First-principles data

In5GaAl2P6As2 (Cm); LDA; cell volume per atom: 23.8 Å^3/atom
zinc-blende aluminum arsenide(110) slab, 12.2 Å thick film; PBE; ionization potential: 5.32 eV [lab value: AlAs (F-43m): ionisation energy = 6 eV]
orthorhombic titanium dioxide (TiO2) (No. 62), (001) surface, 9.0 Å thick film; WC (remark: doubtful: it includes the strain energy of another functional's geometry); surface energy γ: 0.82 J/m^2 [lab value: TiO2 (rutile, P42/mnm): mean surface energy = 2.2 J/m² (surface enthalpy)]
simple hexagonal tin; SevenNet-l3i5 (machine-learned potential); cell volume per atom: 28.7 Å^3/atom [lab value: Sn (I41/amd): volume = 27.06 Å³/atom (298 K, diffraction)]
Sb4Se3Te3 (Cm); SevenNet-l3i5+D3(BJ) (machine-learned potential); cell volume per atom: 28.8 Å^3/atom
trigonal In2GaP3 (No. 156), tin atom occupying an indium lattice site (site 2 of 2), substituted fraction x = 1/8; PBE (remark: doubtful: it includes the strain energy of another functional's geometry); ΔE_sub: 1.01 eV
C15 ZrZn2, neutral missing zinc atom, supercell of 24 atoms; PBE; average nearest-neighbor outward relaxation at the defect site: -0.072 Å; maximum host-atom displacement: 0.076 Å
orthorhombic GaAl5As3P3 (No. 25); PBE; ε∞ (isotropic average): 9.298; orientationally averaged refractive index in the long-wavelength limit: 3.049
InGaSe2, freestanding sheet; HSE06@PBE (remark: doubtful); E_vac − E_CBM: 3.82 eV
monoclinic Al5InP3As3 (No. 6); GFN1-xTB (tight binding); cell volume per atom: 22.2 Å^3/atom
trigonal Nb2S3Te (No. 156), neutral missing niobium atom (6-fold site), supercell of 24 atoms; PBE+D3(BJ); D(E) averaged from about 0.4 eV below to about 0.4 eV above EF: 0.730 states/eV per atom
zircon-type ScAsO4 (I41/amd); PBE; a-axis lattice constant: 6.825 Å; c lattice constant: 6.188 Å; density ρ: 4.237 g/cc; mean nearest-neighbour distance: 1.794 Å; minimum interatomic distance: 1.717 Å [lab value: a = 6.72, c = 6.112 Å (zircon type)]